Computed values

| Crystal | Space group | Case | Method | Calculated Eg [eV] | expt. |
|---|---|---|---|---|---|
| monoclinic MgHgSe2 | C2/m, monoclinic | - | HSE06@PBE | 1.77 | - |
| Rh2AgCu3 | P4/mmm | - | PBEsol | 0.00 | - |
| rhombohedral WSSe | R3m, rhombohedral | biaxial ε∥ = +1.5%, (0001) plane | rev-vdW-DF2 | 0.87 | WSSe (R3m): optical gap 1.77 eV (film, 1 layer, 295 K, micro-photoluminescence peak) |
| Ba3Sr | P-6m2 | - | HISS | 0.00 | - |